Calculated properties

Measurements on FeGe (P213) find a volume of 12.89 Å³/atom (diffraction).
Q: What does PBEsol give for hexagonal FeGe?
A: The average volume per atom is 14 Å^3/atom.

Task: estimate the r2SCAN result for MgVO3 in Cmcm (+0.8% biaxial strain in the (100) plane).
Answer: net magnetization 0.2 μ_B/atom

Measurements on TlC4O2F2 (P-1) find a volume of 13.59 Å³/atom (293 K, diffraction).
Task: estimate the PBEsol result for triclinic TlC4O2F2 in P-1.
Answer: average volume per atom 14 Å^3/atom

Q: What does SG4 give for tetragonal Co2TaSi2 in I4/mmm (-2.4% biaxial strain in the (100) plane)?
A: The average volume per atom is 12 Å^3/atom.

Task: estimate the PBEsol result for BePbPSb in Cc.
Answer: elastic-constant Debye temperature TD 248.9 K

Task: estimate the r2SCAN result for hexagonal LiO (-3% biaxial strain in the (10-10) plane) (remark: doubtful).
Answer: orientationally averaged effective hole mass (harmonic average) 1.982 m₀

Task: estimate the TASK result for Zr3Ta2AlC2 in P3m1.
Answer: computed energy band gap 0.0 eV

Q: What does HSE06 give for SnCd4Te5 in R3m?
A: The computed energy band gap is 1.3 eV.

Task: estimate the AK13 result for triclinic C18H14O2Se2 in P-1 (+3% biaxial strain in the (001) plane) (remark: doubtful).
Answer: orientationally averaged effective hole mass (harmonic average) 2.068 m₀

Measurements on SnS2O8 (phase not stated) find a formation enthalpy of -393.4 kcal/mol (single crystal, 298 K).
Q: What does r2SCAN give for monoclinic SnS2O8 in C2/m (remark: doubtful: it includes the strain energy of another functional's geometry)?
A: The formation energy per atom is -1.4 eV atom⁻¹.

Q: What does PBEsol give for tetragonal TaCo3Al2 in P4/mmm?
A: The DOS near EF (about ±0.2 eV) is 0.515 states/eV per atom, the shear modulus (VRH average) is 113.7 GPa, the Young's modulus (Voigt–Reuss–Hill average) is 289.1 GPa, the single-crystal elastic constant C11 is 345.8 GPa, the single-crystal elastic constant C12 is 139.1 GPa and the single-crystal elastic constant C13 is 147.7 GPa.

Q: What does r2SCAN give for trigonal SrRuFeO6 in P-31c (-3% biaxial strain in the (0001) plane)?
A: The largest single-site spin moment (m_max) is 2.445 μB and the average of the two in-plane principal stresses (tension taken as positive) is -7.950 GPa.

Task: estimate the r2SCAN result for orthorhombic W2Mo in Cmcm (+2.4% biaxial strain in the (001) plane, other dimensions held) (remark: doubtful).
Answer: E(ε) − E(0) 37.22 meV/atom

Q: What does r2SCAN-L give for Zr5S4 in I4/m (-0.75% biaxial strain in the (001) plane)?
A: The DOS near EF (about ±0.2 eV) is 0.705 states/eV per atom.

Task: estimate the optB86b-vdW result for CS2 in P42/mnm.
Answer: average volume per atom 26 Å^3/atom

Task: estimate the r2SCAN result for Hf3SnS5Se3 in P3m1.
Answer: electron effective mass 0.53 m₀

Task: estimate the vdW-DF-C09 result for C2H8N4O3 in P21/c (at 0.5 GPa) (remark: doubtful).
Answer: orientationally averaged effective hole mass (harmonic average) 4.073 m₀

Task: estimate the r2SCAN result for orthorhombic K2BaIrO5 in Immm.
Answer: computed energy band gap 0.0 eV

Q: What does HSE06+D3 give for orthorhombic CClN in Pmmn (at 4.5 GPa)?
A: The electron effective mass is 0.71 m₀.

Task: estimate the DD-PBE0 result for rhombohedral MgB2GeO6 in R-3 (at 8 GPa).
Answer: computed Eg^dir 8.494 eV and median energy of optical excitations 16.22 eV

Task: estimate the PBEsol result for monoclinic Ag3Rh3Ir6Al4 in Cm.
Answer: D_calc 13.69 g cm⁻³, average nearest-neighbor distance 2.562 Å, a-axis lattice constant 10.72 Å, b lattice parameter 7.991 Å, c-axis lattice parameter 7.192 Å and cell angle beta (conventional cell) 131.8 °

Task: estimate the HSE12s result for monoclinic FeCoPd4Cu10 in C2/m.
Answer: net magnetization 0.4 μ_B/atom

Task: estimate the r2SCAN+D3(BJ) result for tetragonal TeCl4 in I41/amd (remark: doubtful).
Answer: orientationally averaged effective hole mass (harmonic average) 2.305 m₀

Task: estimate the r2SCAN result for cubic Ag4InBi in F-43m (remark: doubtful).
Answer: shear modulus (VRH average) 12.75 GPa, Young's modulus (Voigt–Reuss–Hill average) 36.22 GPa, single-crystal elastic constant C11 89.15 GPa, single-crystal elastic constant C44 14.61 GPa, polycrystalline Poisson's ratio ν (Hill average) 0.420 and vL (polycrystal) 3.038 km/s